Formula, Symmetry, Theory, Volume [Å³ per atom], expt.
HgCdSeS, Pmm2, DFT (PBE), 28.4, -
ZnHgS2, R3m, PET-OMAD-S (machine-learned potential), 22.1, -
SrRuO3, Pnma, MACE-MPA-0 (machine-learned potential), 12.5, volume = 12.08 Å³/atom (diffraction)
InAl5P4As2, Cm, GFN1-xTB (tight binding), 22.2, -
HfO2, Pca21, DFT (PBE), 11.3, HfO2 (P21/c): volume = 11.53 Å³/atom (diffraction)
Sb2Se2Te, R-3m, PBE+D3(BJ), 27.7, Sb2Se2Te (R3m): volume = 28.79 Å³/atom (diffraction)
SnZrS4, C2/m, rev-vdW-DF2, 22.9, -
Ga4CdMgO8, F-43m, SevenNet-l3i5 (machine-learned potential), 11.4, -
NaCl-type aluminium arsenide, -, DFT (PBEsol), 18.0, AlAs (F-43m): volume = 22.67 Å³/atom (diffraction)
Al2CuIr, Cmme, DFT (r2SCAN), 13.3, -
AgLiNa3Cl3Br2, Imm2, DFT (PBEsol), 21.9, -
Rb2FCl, Pma2, PBE+D3(BJ), 31.7, -
AlGa3O6, Cm, PET-OMAD-S (machine-learned potential), 10.2, -
HfZrTiGeO8, P222, DFT (r2SCAN), 10.3, -
MgZnGeSiN4, P1, DFT (PBEsol), 11.0, -
zinc-blende SnC, F-43m, PET-OMat-S (machine-learned potential), 16.4, -
orthorhombic lanthanum orthotantalate, -, MACE-MPA-0 (machine-learned potential), 14.1, volume = 13.72 Å³/atom (diffraction)
ZnCdTe2, R3m, bond-order (force field), 30.7, -
SnSSe, C2/m, PBE+D3(BJ), 24.2, -
MnCoPdNi, Pmm2, DFT (PBEsol), 12.2, -
InAl3N4, P-43m, MACE-MPA-0 (machine-learned potential), 11.8, -
Co3Ti3Ge2Si, P-6, MACE-MPA-0 (machine-learned potential), 13.5, -
chalcopyrite silver selenogallate, -, SevenNet-0 (machine-learned potential), 25.8, volume = 24.26 Å³/atom (diffraction)
Al2CuCo, Pmn2_1, MACE-MPA-0 (machine-learned potential), 12.5, -
Hg3Sr2Ba, P-3m1, PBEsol+D3(BJ), 29.9, -
Pt3HfS3Se5, Pm, r²SCAN+D3(BJ), 21.5, -
Al2Ti, Cmmm, DFT (LDA), 15.1, volume = 16.09 Å³/atom (diffraction)
Zn3MgO4, P-43m, PET-MAD-S 1.6 (machine-learned potential), 11.8, -
NbVC, P3m1, DFT (PBEsol), 12.2, -
Al8Te2Se3S3, Cm, r²SCAN+D3(BJ), 25.3, -
SnMo2TaSe3S5, P3m1, DFT (LDA), 19.2, -
SnSi2, Imma, DFT (PBEsol), 24.3, -